G0W0 from r²SCAN predicts that petzite (Ag3AuTe2) (start: r²SCAN) has a minimum direct G0W0 band gap (r2SCAN starting point) of 0.66 eV and an offset of the smallest direct gap above the band gap in G0W0 starting from r2SCAN of 0.00 eV. When it is measured, the band gap is 0.58 eV (cubic petzite, powder, 300 K, UV-Vis-NIR diffuse reflectance).